Simulation summary

According to DFT-r2SCAN, Cu2GaAlO4 [Pmma] has a lattice parameter a of 11.37 Å, a b lattice parameter of 2.904 Å and a lattice parameter c of 5.042 Å.

At the r2SCAN+D3(BJ) level, a sheet of Sc2CF2 [P-3m1] (2 layers) shows a computed bandgap energy of 1.27 eV.

At the DFT-r2SCAN level, hexagonal perovskite rubidium cobalt trichloride (11$\bar{2}$0) (6.9 Å thick film) shows a largest on-site spin moment of 2.615 μ_B.

According to DFT-HSE06, a free-standing 2D crystal of AuBr$_{4}$Tl [C2/m, monoclinic] (2 monolayers) has a computed E$_{g}$ (direct) of 1.871 eV.

According to DFT-HSE06, Fe incorporated on the Mn sublattice (Fe$_\text{Mn}$) (4-fold site) in Mn$_{3}$S$_{8}$Y$_{3}$ [R$\bar{3}$m, rhombohedral] (site fraction 1/6) (remark: not the ground state) has a net spin magnetic moment per cell of 29 μ_B and a largest on-site spin moment of 4.480 μ_B.

According to r2SCAN+SOC, La substituting for Ta in Ta2GaC MAX phase [P63/mmc] (1 in 16) has an average DOS within approximately ±0.4 eV of the Fermi level of 0.352 states/eV per atom.

At the DFT-r2SCAN level, HfN$_{5}$Sc$_{4}$ [Immm, orthorhombic] shows an average DOS within approximately ±0.2 eV of the Fermi level of 0.137 states/eV per atom.

At the HISS+SOC level, O$_{4}$PtSn (010) [Cmmm, orthorhombic] (9.9 Å thick film) shows an ionisation energy of 7.61 eV.

At the DFT-HSE06 level, Au$_{9}$Mg$_{2}$ (001) [C2/m, monoclinic] (6.2 Å thick film) shows a computed bandgap energy of 0.00 eV.

At the DFT-r2SCAN level, a film with its surfaces parallel to the (110) planes of La$_{3}$PdZn (~10 Å thick, indexed on the ordered crystal's axes, outermost La replaced by Y) shows a work function Φ of 3.01 eV.

According to DFT-HSE06, Na3TaTe4 [R3m] has a lattice parameter a of 11.38 Å, a lattice parameter c of 6.949 Å, a ρ of 4.856 g/cc, a mean nearest-neighbor separation of 2.871 Å and a mean nearest-neighbour (NN) distance of tantalum for a coordination number of 4 of 2.617 Å.

According to DFT-PBEsol, ordered Mg$_{0.8}$Zn$_{0.2}$Se [I$\bar{4}$m2, tetragonal] has a bulk modulus K of 51 GPa.

According to DFT-r2SCAN, a free-standing 2D crystal of NbPtS$_{2}$Te$_{2}$ has an average DOS within approximately ±0.4 eV of the Fermi level of 0.471 states/eV per atom.

According to DFT-PBEsol, La2Pd6B [P-3m1] has an average DOS within approximately ±0.2 eV of the Fermi level of 0.269 states/eV per atom, a VRH shear modulus G of 46.31 GPa, a Young's modulus E in the Hill approximation of 124.0 GPa, a single-crystal elastic constant C11 of 205.9 GPa, a single-crystal elastic constant C12 of 93.41 GPa and a single-crystal elastic constant C13 of 90.50 GPa.

At the DFT-r2SCAN level, Os substituting for Fe (next to 1 Fe, 7 Ru and 6 V) in V2Ru3Fe3 [R3m] (1 in 12) (remark: doubtful) shows an average DOS within approximately ±0.4 eV of the Fermi level of 0.647 states/eV per atom, a spin polarisation near the Fermi level of -6.95 %, a net spin magnetic moment per cell of 36.72 μ_B and a largest on-site spin moment of 3.282 μ_B.

According to DFT-HSE06, a neutral Cd-on-Te antisite defect (Cd$_\text{Te}$) (site 3 of 3) in Cd$_{2}$S$_{5}$Te$_{3}$Zn$_{6}$ [P3m1, trigonal] (calculated in a cell of 48 atoms) has an average outward breathing displacement of the defect's nearest neighbours of 0.023 Å and a maximum atomic displacement in the host lattice of 0.247 Å.

At the SG4 level, AuO$_{2}$Y (11$\bar{2}$0) [R$\bar{3}$m, rhombohedral] (12.4 Å thick film) shows an electron affinity (EA) of 1.75 eV.

At the DFT-PBEsol level, O$_{6}$Ra$_{2}$SbSc [Fm$\bar{3}$m, cubic] (remark: doubtful) shows a hole conductivity effective mass (directional harmonic mean) of 1.296 m_0.

According to DD-RSH-CAM, Pd incorporated on the Sn sublattice (Pd$_\text{Sn}$) in ilmenite-type calcium metastannate (site fraction 1/8) has a computed largest energy gap near the Fermi level of 6.015 eV and a computed electronic gap between occupied and empty levels of 6.015 eV. Experiment gives undoped CaSnO3 (R-3) a band gap of 4.4 eV (powder, optical absorption).

According to DFT-PBEsol, Fe$_{5}$Si (11$\bar{2}$0) [P$\bar{3}$m1, trigonal] (3.9 Å thick film) has an average DOS within approximately ±0.2 eV of the Fermi level of 1.057 states/eV per atom, a spin polarisation near the Fermi level of -45.30 % and a largest on-site spin moment of 2.446 μ_B.

According to DFT-PBEsol, ordered Sn$_{0.5}$Ge$_{0.5}$ (10$\bar{1}$1) [P6$_{3}$/mmc, hexagonal] (slab thickness 10.9 Å, H-passivated) has an ionisation energy of 4.45 eV.

According to PET-OMAD-S (machine-learned potential), In$_{2}$N$_{4}$SSeTi$_{8}$ [Imm2, orthorhombic] has a volume per atom of 13.2 Å3/atom.

According to SOGGA, a neutral Al vacancy (site 7 of 8) in TiW2MoAl12 [Pmm2] (32-atom cell) has an average DOS within approximately ±0.4 eV of the Fermi level of 0.343 states/eV per atom.

According to DFT-HSE06, Co$_{8}$W (001) [I4/mmm, tetragonal] (3.5 Å thick film) (remark: doubtful: it includes the strain energy of another functional's geometry) has a γ$_{surf}$ of 2.11 J m-2.